Calculated properties

scheelite-type BaMoO₄ in I4₁/a, geometry optimized with r2SCAN by G₀W₀@r2SCAN -> calculated direct band gap 6.61 eV; vs measured: optical gap = 4.5 eV (scheelite, powder, ball-milled 5 h at 500 rpm, crystallite size 24 nm, UV-Vis absorption)
monoclinic Ba₃Sr₂Ti₅O₁₅ in C2/m, geometry optimized with r2SCAN by r2SCANh -> calculated direct band gap 3.13 eV; vs measured: Ba0.6Sr0.4TiO3 (alloy, Pm-3m): smallest direct gap = 3.55 eV (film, optical transmission)
perovskite LaRhO₃, geometry optimized with r2SCAN by mTASK -> calculated direct band gap 0.97 eV; vs measured: band gap = 1.6 eV
CdSb-type ZnSb, geometry optimized with r2SCAN by DD-RSH-CAM -> calculated direct band gap 0.91 eV
hexagonal Bi₃(TeO₆)(BO₃) in P6₃, geometry optimized with r2SCAN by G₀W₀@r2SCAN -> calculated direct band gap 4.64 eV
pseudo-hollandite TlCr₅Se₈ by DFT-HSE06 -> calculated direct band gap 1.07 eV
carobbiite (KF) by r2SCAN+rVV10 -> calculated direct band gap 6.92 eV; vs measured: band gap = 11.0 eV (NaCl structure, approximate value)
NbFeSb half-Heusler by r2SCAN+rVV10, corrected for spin-orbit coupling -> calculated direct band gap 1.41 eV
wurtzite CdSe in P63mc, on the r2SCAN+rVV10 structure by HISS -> calculated direct band gap 1.97 eV; vs measured: band gap = 1.75 eV (hexagonal)
BaCuTeF in P4/nmm by vdW-DF-cx -> calculated direct band gap 0.89 eV; vs measured: band gap = 2.3 eV
zinc blende AlP in F-43m, geometry optimized with r2SCAN by QSGW with the vertex -> calculated direct band gap 4.37 eV; vs measured: smallest direct gap = 3.58 eV (zincblende, 300 K)
defect chalcopyrite HgGa₂Se₄ by B3LYP -> calculated direct band gap 1.92 eV; vs measured: smallest direct gap = 1.95 eV (thiogallate, 300 K, optical)